DFT results

We ran r2SCAN meta-GGA on HoCo3B2 [P6/mmm] and found that its atomic volume is 11 Å3/atom. Experimentally, it has a volume of 10.99 Å³/atom (diffraction). We ran MACE-MPA-0 (machine-learned potential) on Ga3NAs2 [Imm2] and found that its atomic volume is 19 Å3/atom. We ran SG4 on In5GaAs4Sb2 [P3m1] and found that its atomic volume is 29 Å3/atom. When MgPb3S4 [C2/m] is calculated with r2SCAN meta-GGA, the atomic volume is 24 Å3/atom.